PBEsol predicts that Ge5SSe2Te2 [Cm] (-3% biaxial strain in the (001) plane) has an average volume per atom of 22 A^3/atom. PBE predicts that monoclinic MgMnOSe [Pm] has an average volume per atom of 15 A^3/atom. PBE predicts that B1 yttrium antimonide (P = 1.5 GPa) has an average volume per atom of 29 A^3/atom. Measurements on YSb (Fm-3m) at ambient pressure find a volume of 29.28 Å³/atom (diffraction). MACE-MPA-0 (machine-learned potential) predicts that trigonal lead mercury selenide Pb₂HgSe₃ [P-3m1] (P = 6 GPa) has an average volume per atom of 25 A^3/atom. PBE predicts that In2AlPAs2 [Cm] has an average volume per atom of 26 A^3/atom. r2SCAN gives tetragonal ordered InP₀.₅As₀.₅ [P-4m2] an average volume per atom of 27 A^3/atom. SevenNet-l3i5+D3(BJ) (machine-learned potential) predicts that polar orthorhombic hafnium oxide [Pca2₁] has an average volume per atom of 11 A^3/atom. Experiment gives HfO2 (P21/c) a volume of 11.53 Å³/atom (diffraction). vdW-DF2 gives fluorite-type cobalt disilicide an average volume per atom of 14 A^3/atom. When it is measured, the volume is 12.87 Å³/atom (diffraction). PET-OMAD-S (machine-learned potential) gives monoclinic ordered Ge₀.₇₅Si₀.₂₅ [C2/m] (+1.6% (100) biaxial strain) an average volume per atom of 23 A^3/atom. vdW-DF2 gives monoclinic ordered Ga₂Se₀.₅Te₂.₅ [Cm] (P = 4 GPa) an average volume per atom of 29 A^3/atom. r2SCAN predicts that orthorhombic In₂AlAs₂Sb [Imm2] (uniaxially strained by +1.2% along [001]) has an average volume per atom of 29 A^3/atom. SevenNet-0 (machine-learned potential) gives cubic ErHgSn intermetallic [F-43m] an average volume per atom of 27 A^3/atom. SCAN predicts that trigonal ordered Ge₀.₅Si₀.₅O₂ [P321] (P = 6 GPa) has an average volume per atom of 15 A^3/atom. PBE+U predicts that Cr3NiP4O16 [Pm] has an average volume per atom of 11 A^3/atom. MACE-MPA-0 (machine-learned potential) predicts that orthorhombic indium sodium oxide In₃Na₅O₄ [Pmm2] (uniaxially strained by -0.5% along [010]) has an average volume per atom of 18 A^3/atom. PBE predicts that tetragonal scandium niobate [P-4m2] (P = 16 GPa) has an average volume per atom of 10 A^3/atom. PBEsol predicts that tetragonal ordered GaP₀.₅As₀.₂₅Sb₀.₂₅ [I-4] (+1.6% (110) biaxial strain) has an average volume per atom of 23 A^3/atom. PBEsol predicts that cubic cuprous oxide [Pn-3m] (uniaxially strained by -2% along [110]) has an average volume per atom of 13 A^3/atom. Experimentally, unstrained Cu2O (Pn-3m) has a volume of 12.97 Å³/atom (diffraction). SevenNet-0 (machine-learned potential) gives defect chalcopyrite cadmium gallium telluride [I-4] (uniaxially strained by -1.5% along [001]) an average volume per atom of 33 A^3/atom. As measured, unstrained CdGa2Te4 (I-4) has a volume of 31.32 Å³/atom (diffraction). PBE+D3(BJ) predicts that monoclinic AuSbS₂ [C2/m] (P = 2 GPa) has an average volume per atom of 20 A^3/atom. PBEsol gives rhombohedral Hf₂ZrCN [R3m] an average volume per atom of 14 A^3/atom. PET-OMat-S (machine-learned potential) predicts that trigonal ordered Hg₀.₂₅Zn₀.₇₅S [P3m1] (-1.5% (0001) biaxial strain) has an average volume per atom of 21 A^3/atom. PBE+D3 gives tetragonal Li₂PbGeS₄ [I-4] an average volume per atom of 24 A^3/atom. MACE-MPA-0 (machine-learned potential) gives tetragonal YPbPS [P4/mmm] an average volume per atom of 25 A^3/atom. LDA predicts that rhombohedral WSSe [R3m] (P = 3 GPa) has an average volume per atom of 17 A^3/atom. PBE predicts that orthorhombic rhenium molybdenum oxide ReMoO₆ [Cmmm] has an average volume per atom of 15 A^3/atom. PET-OMat-S (machine-learned potential) predicts that 4H-germanium (+1.2% (0001) biaxial strain) has an average volume per atom of 24 A^3/atom. As measured, unstrained Ge (Fd-3m) has a volume of 22.63 Å³/atom (298 K, diffraction). MS2 predicts that wurtzite gallium phosphide [P6₃mc] has an average volume per atom of 21 A^3/atom. In the lab, GaP (F-43m) shows a volume of 20.24 Å³/atom (diffraction). MACE-MPA-0 (machine-learned potential) gives orthorhombic strontium zirconium tin oxide Sr₃ZrSn₂O₉ [Cmmm] an average volume per atom of 14 A^3/atom. PBEsol gives MgZn7O8 [Cm] (+2% uniaxial strain along [100]) an average volume per atom of 12 A^3/atom. PET-MAD-S 1.6 (machine-learned potential) gives tetragonal ordered PbZr₀.₅Ti₀.₅O₃ [P4mm] (uniaxially strained by -1% along [110]) an average volume per atom of 14 A^3/atom. PBE gives tetragonal CPb₃ [P-4m2] an average volume per atom of 29 A^3/atom.